Computed values

- zirconium tantalum carbide (ZrTaC2) [P4/mmm, no. 123], (110) slab, 4.6 Å thin film: DFT (PBE) E_vac − EF 3.08 eV
- gallium arsenide (GaAs) [R-3m, no. 166], (0001) slab, 13.3 Å thin film: WC E_vac − EF 4.04 eV; vs measured: GaAs (zincblende, F-43m): work function = 4.7 eV (300 K)
- lithium rhodium hydride (Li4RhH4) [I4/m, no. 87], (001) slab, 4.1 Å thin film: DFT (PBEsol) E_vac − EF 3.07 eV
- orthorhombic PtSi [Pnma], (001) surface, 8.9 Å film: r2SCAN meta-GGA E_vac − EF 4.92 eV; vs measured: PtSi (Pnma): work function = 4.97 eV
- alpha-Bi (11-20), 13.7 Å thin film: DFT (PBE) E_vac − EF 4.03 eV; vs measured: Bi (R-3m): work function = 4.4 eV (average over several experimental determinations)
- half-Heusler LuPtBi (110) [F-43m, no. 216], 11.5 Å thin film: DFT-LDA E_vac − EF 4.08 eV
- B1 C1 Ti2, (100)-cut slab, thickness t ≈ 9 Å (ordered-cell indices), Zr substitution at the outermost Ti sites: DFT (PBEsol) E_vac − EF 3.13 eV
- Au-Ag compound AuAg3 [P63/mmc, no. 194], (0001) slab, 9.4 Å thin film: DFT-LDA E_vac − EF 5.06 eV
- Ti-Ru-Al compound TiRu2Al [P4/mmm, no. 123], (110) slab, 10.7 Å thin film: r2SCAN meta-GGA E_vac − EF 4.65 eV
- W-Mo compound WMo [Cmmm, no. 65], (100) slab, 11.0 Å thin film: DFT (PBEsol) E_vac − EF 4.12 eV
- Mn-Fe-Co compound MnFeCo2 [P4mm, no. 99], (110) slab, 6.9 Å thin film: r2SCAN meta-GGA (remark: doubtful) E_vac − EF 4.47 eV
- cubic BaPtAs (001), 13.4 Å thin film: DFT (PBEsol) E_vac − EF 3.31 eV
- hcp Co (0001) [P63/mmc, no. 194], 7.9 Å thin film: DFT-LDA E_vac − EF 4.26 eV; vs measured: work function = 5.1 eV (hcp, (0001) face, 300 K, photoemission)
- vanadium cobalt nickel silicide (VCoNiSi3) [R3m, no. 160], (11-20) slab, 7.6 Å thin film: PW91 E_vac − EF 4.47 eV
- Ti3GaAl2, (001) film, about 14 Å thick ({101} on the underlying tetragonal axes), with Sn for the outermost Al: DFT (PBE) E_vac − EF 4.21 eV
- NiAs-type PdSb (11-20), 4.1 Å thin film: optB88-vdW E_vac − EF 4.23 eV
- titanium tantalum silicide (TiTaSi2) [Immm, no. 71], (100) slab, 8.9 Å thin film: PW91 E_vac − EF 4.07 eV
- Ni (111), 10.2 Å thin film: DFT (PBE) E_vac − EF 5.03 eV; vs measured: work function = 5.35 eV (fcc, single crystal, (111) face, photoemission)
- Nb-Sn compound Nb3Sn [Pm-3m, no. 221], (111) slab, 7.2 Å thin film: DFT (PBEsol) E_vac − EF 4.65 eV
- titanium tungsten silicide (TiWSi4) [F222, no. 22], (110) slab, 8.2 Å thin film: rev-vdW-DF2 E_vac − EF 4.54 eV
- hafnium cobalt silicide (HfCoSi) [F-43m, no. 216], (110) slab, 10.2 Å thin film: DFT (PBE) E_vac − EF 3.92 eV
- niobium tungsten selenide (NbWSe4), 2D form: DFT-LDA E_vac − EF 5.63 eV
- lautite (CuAsS), (100) slab, 22.5 Å thin film: DFT-LDA E_vac − EF 4.52 eV
- Mn [Fm-3m], (110) surface, 16.1 Å film: DFT (PBE) (remark: doubtful) E_vac − EF 4.33 eV; vs measured: Mn (I-43m): work function = 3.95 eV (mean of literature values)